- ordered Hg0.25Zn0.75Te (P-43m, No. 215): r2SCAN formation energy -0.47 eV atom⁻¹
- TbCoSi3 (I4mm, No. 107): r2SCAN calculated density 6.48 g cm⁻³, energy above the convex hull of competing phases -6 meV per atom, DOS at EF 0.29 per eV per atom
- (001)-oriented Mg4Co2TiO8 surface (I4/mmm, No. 139): r2SCAN surface energy γ 1.07 J/m2
- ThAgAsO (I4/mmm, No. 139): r2SCAN minimum anti-site pair energy 1.32 eV
- Bi16O25 (P1, No. 1): r2SCAN shear modulus 32 GPa, Young's modulus (Y) 78 GPa
- BaNi5Ga3 (P63/mmc): r2SCAN shear modulus 34 GPa, Young's modulus (Y) 93 GPa
- MgAlSiN3 (Cc, No. 9), Na_i center: the study of a defect (r2SCAN, against HSE06's band edges) formation energy of the defect with the Fermi level at mid-gap, under growth conditions that favour it 3.90 eV, mid-gap formation enthalpy ΔHf of the Na interstitial (Δμ_Na = 0 relative to the element) 3.90 eV
- Os2Si2TeSe (P2_1, No. 4): PBEsol bulk modulus B 163 GPa
- HfP2 (Pnma): r2SCAN formation energy -1.01 eV atom⁻¹
- ZnInGeAs3 (Cm, No. 8): HSE06 calculated energy band gap 0.31 eV
- Y3TaN4 (C2/m): r2SCAN atomic volume 13.2 Å³/atom
- W35C37 (Cm, No. 8): r2SCAN calculated energy band gap 0.00 eV
- (010)-oriented Ta2VO3(AsO4)3 surface (P2/c, No. 13): HSE06, as a correction to r2SCAN+rVV10 HSE06 ionization potential 10.48 eV
- CsCl-type RbH: HSE06 calculated energy band gap 3.37 eV; vs measured: RbH (Fm-3m): band gap = 4.91 eV (powder, optical transmission)
- Sr3Rh4 (Immm, No. 71): PBEsol (remark: the magnetic order is undecided) maximum on-site magnetic moment 0.32 μ_B, saturation magnetization 0.00 T, abs(P(EF)) 0.00 %, ferromagnetic stabilization energy relative to the lowest competing magnetic order -2 meV per magnetic atom
- Ti6GaGe5Sb4Te2 (Pmm2, No. 25): r2SCAN calculated density 6.90 g cm⁻³, energy above the convex hull of competing phases 42 meV per atom, cohesive energy of the solid 4.11 eV atom⁻¹, DOS at EF 0.42 per eV per atom